Simulation summary

the Cd₅S₃SeTe (100) surface (Imm2, #44) (film 6.4 angstroms in thickness) was studied in DFT-HSE06, where its theoretical lowest direct bandgap equals 1.943 eV.

Ir incorporated on the vanadium sublattice in CV₂ (P-3m1, #164) (site fraction 1/18) was studied in DFT-PBEsol, where its DOS within ~0.4 eV of EF equals 0.582 states/eV per atom.

Within SevenNet-l3i5 (machine-learned potential), CuNaKRbF₆ (F-43m, #216) is found to have a volume per atom of 15.0 A^3/atom.

Within DFT-PBEsol, a neutral vacancy on the Cu sublattice in AlCuSc₂ (P4/mmm, #123) (32-atom cell, chemical potentials of the pure elements) is found to have a defect formation energy of 1.13 eV.

SnTaS₄ (C2/m, #12) was studied in r²SCAN+D3(BJ), where its DOS within ~0.4 eV of EF equals 0.311 states/eV per atom.

A neutral vacancy on the Pd sublattice in PdLi₂Sb (F-43m, #216) (32-atom cell, chemical potentials of the pure elements) was studied in r²SCAN+D3(BJ), where its defect formation energy equals 1.54 eV.

Within DFT-r2SCAN, the (001) surface of VFe2Pt2 (C2/m) (8.5 Å film) (remark: doubtful) is found to have an electron work function of 4.68 eV.

AgBaP (P6₃/mmc, #194) was studied in r²SCAN+SOC, where its formation enthalpy equals -0.89 eV per atom.

the BiHf₄AsP₂ (11-20) surface (P-6m2, #187) (film 3.7 angstroms in thickness) was studied in DFT-HSE06 (remark: doubtful: it includes the strain energy of another functional's geometry), where its specific surface energy equals 1.15 J/m².

SrIn2SnO6 (R-3) was studied in DFT-r2SCAN (remark: doubtful), where its hole effective mass (harmonic mean over directions) equals 2.311 m0.

the ZnAcAsO (100) surface (P4/nmm, #129) (film 6.2 angstroms in thickness) was studied in DFT-HSE06, where its specific surface energy equals 0.90 J/m².

BiLiF₄ (I4₁/a, #88) was studied in DFT-HSE06, where its theoretical widest gap in the density of states around EF equals 6.256 eV and its theoretical gap between the highest occupied and lowest unoccupied levels equals 6.256 eV.

Within DFT-r2SCAN, the AlZnAgSc (110) surface (F-43m, #216) (film 9.1 angstroms in thickness) is found to have a theoretical energy band gap of 0.00 eV.

Within MACE-MPA-0 (machine-learned potential), Ir₄Fe₄Cr (I4/mmm, #139) is found to have an elastic stiffness coefficient c44 of 153.2 GPa, a frequency of the highest optical mode at Γ in the computed cell of 217.9 cm^-1, a Poisson's ratio (Voigt–Reuss–Hill average) of 0.269, a longitudinal sound velocity vl (polycrystalline) of 4.891 km/s, a transverse sound velocity vt of the polycrystalline aggregate of 2.751 km/s and an elastic Debye temperature θD of 386.0 K.

In incorporated on the Zr sublattice in ZrGe₂N₄ (Cc, #9) (doped with 16.7% indium) was studied in r²SCAN0, where its theoretical widest gap in the density of states around EF equals 2.826 eV, its theoretical gap between the highest occupied and lowest unoccupied levels equals 2.826 eV, its net spin magnetisation per cell equals 1 μ_B and its largest atomic spin magnetic moment equals 0.640 μ_B.

the Sc₂C (10-11) surface (R-3m, #166) (film 14.1 angstroms in thickness) was studied in BEEF-vdW, where its electron work function equals 3.08 eV.

Hf incorporated on the Nb sublattice (site 1 of 2) in IrNb (Pmma, #51) (site fraction 1/12) was studied in HSEsol, where its DOS within ~0.4 eV of EF equals 0.669 states/eV per atom.

Within HISS, the Cu₄Y₃Si₂ (001) surface (C2/m, #12) (film 15.3 angstroms in thickness) (remark: doubtful: the cells may differ in a second way, such as a distortion that only some of them made, so their differences needn't come from the stated change) is found to have an electron work function of 2.97 eV.

Hf₄Se₅S₃ (Pm, #6) was studied in RS-DDH, where its theoretical energy band gap equals 1.08 eV.

Within DFT-r2SCAN, a neutral vacancy on the As sublattice (site 3 of 5) in Ga₄BAs₅ (R3m, #160) (70-atom cell, chemical potentials of the pure elements) is found to have a defect formation energy of 3.40 eV.

NbPd7 (I4/mmm) was studied in PET-MAD-S 1.6 (machine-learned potential), where its lowest ω_opt(Γ) (< 0 if imaginary) equals 100.7 cm^-1.

Within DFT-r2SCAN, V₂MgO₆ (C2/m, #12) is found to have a b lattice parameter of 3.450 Å, a ⟨dNN⟩ of 1.737 Å and an average nearest-neighbor distance around V (CN = 5) of 1.819 Å. Experimentally, V2MgO6 (C2/m) has a = 9.279, b = 3.502, c = 6.731 Å (powder, X-ray diffraction, on the paper's own axes).

the GeTe₂ (001) surface (C2/c, #15) (film 17.2 angstroms in thickness) was studied in DFT-PBEsol, where its specific surface energy equals 0.37 J/m².

the Mg₃Ge₂ (101) surface (P4₃2₁2, #96) (film 9.9 angstroms in thickness) was studied in DFT-PBEsol, where its electron work function equals 3.90 eV.

Within HSE12s, Rh₂Mg (Fd-3m, #227) is found to have a DOS within ~0.4 eV of EF of 0.556 states/eV per atom.

the Al₃Ru₄Mo (100) surface (I4/mmm, #139) (film 6.4 angstroms in thickness) was studied in DFT-HSE06 (remark: doubtful: it includes the strain energy of another functional's geometry), where its specific surface energy equals 2.85 J/m².

Within LDA+U, TiSiO₄ (Cmmm, #65) is found to have a theoretical lowest direct bandgap of 1.407 eV.

the Al₂Ge₂O₇ (001) surface (C2/c, #15) (film 9.1 angstroms in thickness) was studied in DFT (LDA), where its ionization energy equals 8.19 eV.

Within BEEF-vdW, the (311) surface of Pt (Fm-3m) (7.1 Å film) is found to have a specific surface energy of 1.85 J/m². When Pt (Fm-3m) is measured, the mean surface energy is 2.28 J/m² (at the melting point).

Within DFT-r2SCAN, the (010) surface of Ca3Zn (Pnma) (5.0 Å film) is found to have a specific surface energy of 0.56 J/m².

Within HSEsol, Ni5Al (Pmmn) is found to have a total magnetic moment per atom of 0.50 μB per atom.

SnHgCu₂S₄ (I-42m, #121) was studied in r²SCAN0, where its theoretical widest gap in the density of states around EF equals 1.481 eV and its theoretical gap between the highest occupied and lowest unoccupied levels equals 1.481 eV. In the lab, it shows a band gap of 0.9 eV (powder, diffuse reflectance).